DFT results

Q: What does DD-RSH-CAM give for Bi₂Hg₅Si₄F₃₆ in P3̄, no. 147?
A: The calculated band gap by DD-RSH-CAM is 7.88 eV.

Task: estimate the DD-RSH-CAM result for CdI2-type GeI₂.
Answer: calculated band gap by DD-RSH-CAM 2.67 eV
Measurements on it find a band gap of 2.59 eV (optical measurement).

Task: estimate the DD-RSH-CAM result for Sn2GeS6 in P-31m (against: Si).
Answer: calculated band gap by DD-RSH-CAM 2.39 eV

Q: What does DD-RSH-CAM give for CsSbO₃ in R3̄, no. 148 (atoms: as cut)?
A: The calculated band gap by DD-RSH-CAM is 6.06 eV.